| Compound | Symmetry | Method | Remark | Result | measured |
|---|---|---|---|---|---|
| rhombohedral lanthanum ferrite | R$\bar{3}$c, #167 | r2SCAN+U | - | heat of formation -2.84 eV per atom | LaFeO3 (Pnma): formation enthalpy = -2.848 eV/atom (298 K) |
| triclinic Ag$_{2}$PSe$_{3}$ (silver hexaselenohypodiphosphate) | P$\bar{1}$, #2 | r2SCAN+D4 | - | density 5.75 g/cm³; energy relative to the most stable decomposition products 37 meV atom⁻¹ | - |
| rhombohedral CoAgF$_{3}$ | R$\bar{3}$, #148 | r2SCAN+U | - | atomic volume 13.9 Å^3/atom | - |
| rhombohedral Ho$_{4}$Ba$_{3}$O$_{9}$ | R3, #146 | r2SCAN | 4f moments left out | net spin moment 0.00 μB per atom | - |
| tetragonal OsLaGe$_{3}$ | I4mm, #107 | r2SCAN | - | net spin moment 0.00 μB per atom | - |
| orthorhombic Cl$_{2}$O$_{4}$ (dichlorine tetroxide) | P2$_{1}$2$_{1}$2$_{1}$, #19 | r2SCAN+D4 | - | net spin moment 0.00 μB per atom | - |
| monoclinic Er$_{2}$Si$_{2}$O$_{7}$ (erbium disilicate) | C2/m, #12 | r2SCAN | - | heat of formation -3.54 eV per atom | - |
| orthorhombic IrNi$_{2}$LuB$_{2}$ | Cmmm, #65 | r2SCAN | - | density 12.16 g/cm³; cohesive energy of the solid 6.15 eV per atom; electronic DOS g(E$_{F}$) 0.39 per eV per atom | - |
| orthorhombic MgLiF$_{3}$ | Pnma, #62 | HSE06 | - | theoretical minimum vertical gap between the valence and conduction bands 9.82 eV | - |
| rhombohedral Nb$_{2}$HgS$_{4}$ | R$\bar{3}$m, #166 | r2SCAN+rVV10 | - | density 5.90 g/cm³; energy relative to the most stable decomposition products 21 meV atom⁻¹; cohesive energy of the solid 4.84 eV per atom; electronic DOS g(E$_{F}$) 0.68 per eV per atom | - |
| monoclinic Sn$_{3}$Ge$_{2}$O$_{10}$ | P2$_{1}$/c, #14 | r2SCAN | - | density 6.79 g/cm³; energy relative to the most stable decomposition products 49 meV atom⁻¹; cohesive energy of the solid 4.86 eV per atom | - |
| monoclinic SmCsGeS$_{4}$ | P2$_{1}$, #4 | PBE | - | density 3.89 g/cm³; energy relative to the most stable decomposition products -27 meV atom⁻¹ | SmCsGeS4 (orthorhombic, P212121): density = 4.12 g/cm³ (calculated from X-ray cell) |
| triclinic Nb$_{2}$Hf$_{4}$O$_{13}$ | P1, #1 | HSE06 | - | theoretical bandgap 3.87 eV | - |
| TiAsSe | Immm | r2SCAN | - | atomic volume 18.0 Å^3/atom | - |
| hexagonal cesium tetrafluoroaluminate | - | PBE | - | net spin moment 0.00 μB per atom | - |
| orthorhombic SnCd$_{3}$As$_{2}$Te$_{2}$ | Pmc2$_{1}$, #26 | r2SCAN+rVV10 | - | net spin moment 0.00 μB per atom | - |